{"formula": "ZrMoTe₈", "sg": "P422", "case": "(100) surface, film thickness 19.7 Å", "xc": "revPBE", "remark": "doubtful: it includes the strain energy of another functional's geometry", "surface energy [J/m²]": 0.12}
{"formula": "InGaSbAs", "sg": "R3m", "xc": "DFT-r2SCAN", "energy of formation [eV per atom]": -0.22}
{"formula": "CuSnP2", "sg": "I-42d", "case": "(110) surface, 5.9 Å film", "xc": "DFT-PBE", "surface energy [J/m²]": 0.74}
{"formula": "La₇Sc", "sg": "P6̄m2", "xc": "DFT (LDA)", "density of states within about 0.4 eV of the Fermi level [states/eV per atom]": 1.827}
{"formula": "Ga₂AlP₃", "sg": "I4̄m2", "case": "neutral interstitial oxygen, 30-atom supercell, referenced to the pure elements", "xc": "PW91", "remark": "doubtful: it includes the strain energy of another functional's geometry", "defect formation energy [eV]": -1.50}
{"formula": "Ag", "sg": "Fm-3m", "case": "(001) surface, 6.1 Å film", "xc": "DFT-r2SCAN", "work function [eV]": 4.29, "experiment": "work function = 4.64 eV (fcc, single crystal, (001) face)"}
{"formula": "Nb₂BP", "sg": "P6₃/mmc", "xc": "DFT-PBE", "remark": "without LO-TO splitting", "top optical phonon [cm⁻¹]": 611}
{"formula": "Pb2SSe", "sg": "P4/nmm", "case": "(100) surface, 6.4 Å film", "xc": "DFT-HSE06", "calculated smallest direct gap [eV]": 1.483, "experiment": "bulk PbS0.5Se0.5 (alloy, Fm-3m): band gap = 0.33 eV (300 K)"}
{"formula": "α-Ta₂C", "case": "(101̄0) surface, film thickness 8.0 Å", "xc": "DFT-PBEsol", "mean distance to the nearest neighbour [Å]": 2.135, "distance between the film's outermost nuclei [Å]": 6.696, "shortest distance between two atoms [Å]": 2.089}
{"formula": "BiSbSeTe₂", "case": "neutral tellurium monovacancy (next to 2 Bi and 1 Sb) in a sheet, 20-atom supercell, referenced to the pure elements", "xc": "DFT-PBEsol", "defect formation energy [eV]": 1.29}
{"formula": "MgCdSn₂O₆", "sg": "R3", "case": "neutral tin monovacancy (site 2 of 2), 40-atom supercell", "xc": "DFT-PBEsol", "net spin moment of the cell [μB]": 4.001, "largest spin moment on one atom [μB]": 0.478}
{"formula": "MnP-type PdSi", "sg": "Pnma", "xc": "PET-OMat-S (machine-learned potential)", "energy of formation [eV per atom]": -0.53, "experiment": "formation enthalpy = -54 kJ/mol"}
{"formula": "HgZn4Te5", "sg": "Cm", "case": "neutral Zn vacancy (site 4 of 4), 30-atom cell, from the pure elements", "xc": "vdW-DF", "remark": "doubtful: it includes the strain energy of another functional's geometry", "defect formation energy [eV]": 1.63}
{"formula": "Cs₂AgBiI₅Br", "sg": "I4mm", "xc": "DFT-PBE", "remark": "doubtful: it includes the strain energy of another functional's geometry", "energy of formation [eV per atom]": -1.02}
{"formula": "I-AuBr", "xc": "SevenNet-0 (machine-learned potential)", "volume [Å³ per atom]": 32.7, "experiment": "volume = 27.85 Å³/atom (diffraction)"}
{"formula": "ordered Hf₀.₈₇₅Zr₀.₁₂₅C", "sg": "P4/mmm", "case": "neutral carbon monovacancy (site 2 of 4), 32-atom supercell, referenced to the pure elements", "xc": "DFT-PBE", "defect formation energy [eV]": 1.41}
{"formula": "C15 NbCr₂", "sg": "Fd3̄m", "case": "neutral niobium monovacancy, 24-atom supercell", "xc": "DFT-PBE", "mean outward shift of the defect site's first shell of neighbours [Å]": -0.038, "largest shift of a host atom [Å]": 0.084}
{"formula": "LiCoO₂", "sg": "P4/mmm", "case": "(110) surface, film thickness 6.3 Å", "xc": "SevenNet-0 (machine-learned potential)", "surface energy [J/m²]": 0.29}
{"formula": "La₃AgSiS₇", "sg": "P6₃", "xc": "SCAN", "hole mass (harmonic mean over directions) [m_e]": 1.273}
{"formula": "InGaTe2", "sg": "R-3m", "case": "Hg substituting for Ga, 1 in 7", "xc": "PET-MAD-S 1.6 (machine-learned potential)", "substitution energy [eV]": 0.14}
{"formula": "ScInAlN₃", "sg": "P3m1", "case": "(112̄0) surface, film thickness 7.8 Å", "xc": "DFT-PBEsol", "calculated band gap [eV]": 0.34}
{"formula": "ordered GeS₀.₅Se₀.₅", "sg": "Pmc2₁", "xc": "rev-vdW-DF2", "lattice constant a [Å]": 3.791, "lattice constant b [Å]": 4.333, "lattice constant c [Å]": 10.78, "density [g/cm³]": 4.806, "mean distance to the nearest neighbour [Å]": 2.488, "mean distance from Se to its 3 nearest neighbours [Å]": 2.596}
{"formula": "ordered Ta₀.₅Nb₀.₅C", "sg": "P6̄m2", "case": "(112̄0) surface, film thickness 7.4 Å", "xc": "SevenNet-0 (machine-learned potential)", "surface energy [J/m²]": 2.04}
{"formula": "InAlO₃", "sg": "Cc", "case": "(010) surface, film thickness 6.1 Å", "xc": "DFT-PBEsol", "calculated smallest direct gap [eV]": 2.123}